Computed values

MACE-MPA-0 (machine-learned potential) run on Fe9PtPd2 [P4/mmm], -0.5% biaxial strain in the (001) plane finished: strain energy = 0.132 meV per atom, average in-plane stress (σxx + σyy)/2 (tensile > 0) = -0.344 GPa
PBE0 run on In6P3As2Sb [P3m1], -1% biaxial strain in the (0001) plane finished: computed energy band gap = 0.4 eV
MACE-MPA-0 (machine-learned potential) run on Cs6OI4 [#167] finished: atomic volume = 52 Å³ per atom
DFT-LDA run on NbSSe [#187] finished: DOS within ~0.2 eV of EF = 0.902 states/eV per atom
DFT (r2SCAN) run on LaPt3B [#191] finished: atomic volume = 18 Å³ per atom
DFT (r2SCAN) run on Al4PN3 [#215] (remark: doubtful: the gap is so narrow that the bands may be crossed or inverted) finished: computed min. direct gap = 0.230 eV
DFT (PBEsol) run on PbAl2S4 [Cccm], +2% biaxial strain in the (001) plane finished: longest Al–neighbour distance in the first coordination sphere = 2.302 Å, out-of-plane strain ε⊥ for the (001) orientation = -1.392 %
DFT (PBEsol) run on HfZrTiSiO8 [P2], +2% biaxial strain in the (100) plane finished: atomic volume = 12 Å³ per atom
DFT (PBE) run on TaNbO5 [#25] finished: computed min. direct gap = 2.230 eV
PET-OMat-S (machine-learned potential) run on GeSi4C [Imm2] finished: bulk elastic modulus = 101 GPa
vdW-DF-cx run on LaScSi2O7 [C2] finished: computed energy band gap = 4.7 eV
DFT (PBEsol) run on rhombohedral GeSe [#160] (remark: without LO-TO splitting) finished: maximum zone-center phonon frequency (no LO-TO splitting) = 123 cm⁻¹; vs experiment: GeSe (gamma, hexagonal layered, P63mc): highest zone-centre phonon = 269 cm⁻¹ (Raman spectroscopy)